| Crystal | Space group | Functional | Result | measured |
|---|---|---|---|---|
| beta-tantalum oxide nitride | P2₁/c, #14 | HSE | computed least direct gap 3.31 eV | smallest direct gap 2.67 eV (powder, optical) |
| Cs₃MgH₅ | I4/mcm, #140 | HSE | computed band gap 3.47 eV | - |